Simulation summary

Calculations on B2 TiRu (Pm-3m, #221) with rSCAN yield a cell volume per atom of 14.4 Å^3/atom. When it is measured, the volume is 14.42 Å³/atom (diffraction).

With DFT-PBEsol, we obtain for kyanite (Al$_{2}$SiO$_{5}$) a computed bandgap of 5.53 eV. When Al2SiO5 (P-1) is measured, the band gap is 9.4 eV (kyanite, 300 K, normal-incidence specular reflectance).

With DFT-r2SCAN, we obtain for Y$_{2}$Cu$_{3}$RhB$_{4}$C$_{2}$ (C222, #21) an enthalpy of formation of -0.46 eV per atom.

Calculations on FeCo$_{3}$Ni$_{2}$ (Amm2, #38) with HISS yield a computed bandgap of 0.00 eV.